First-principles data

TiHfGe in #129 was studied in HSE06, where its calculated band gap equals 0.00 eV.
Within r²SCAN, β-Nb2N in P-31m is found to have a formation energy of -1.06 eV per atom. Experiment gives Nb2N (P-31m) a formation enthalpy of -255.6 kJ/mol (298.15 K, combustion bomb calorimetry).